First-principles data

Au7Cu3 [C2], +1.5% biaxial strain in the (100) plane by SevenNet-l3i5 (machine-learned potential) → volume 16.7 Å³/atom
TiVO4 [No. 119] by PET-OMat-S (machine-learned potential) → volume 11.6 Å³/atom
Sc5InN6 [P2/m], +1.6% biaxial strain in the (001) plane by MACE-MPA-0 (machine-learned potential) → volume 12.0 Å³/atom
Pd4GeTi [P-6m2], at 3 GPa by AM05 → volume 14.4 Å³/atom
Ta (tantalum) [No. 139] by EAM (force field) → volume 17.4 Å³/atom [experiment: Ta (P-421m): volume = 18.41 Å³/atom (diffraction)]
Ba3HfTi2O9 [No. 99] by DFT-PBE → volume 13.7 Å³/atom
CSi3 [No. 156], +1% biaxial strain in the (0001) plane by Tersoff (force field) → volume 14.6 Å³/atom
MgGeSi2N4 [I-4], at 8 GPa by SevenNet-0 (machine-learned potential) (remark: doubtful: it relaxed to a cell whose proportions differ from the given one's by over 8%) → volume 10.9 Å³/atom
BaSnZr2O6 [No. 25], +0.5% biaxial strain in the (001) plane by DFT-PBEsol → volume 14.6 Å³/atom
ordered Sn0.2Ge0.2Si0.6 [No. 160] by MACE-MPA-0 (machine-learned potential) → volume 23.8 Å³/atom
NbWTi2O8 [No. 10], +1% biaxial strain in the (010) plane by DFT-PBE → volume 11.3 Å³/atom
Sc2InAlO6 [P-6m2] by MACE-MPA-0+D3(BJ) (machine-learned potential) → volume 11.8 Å³/atom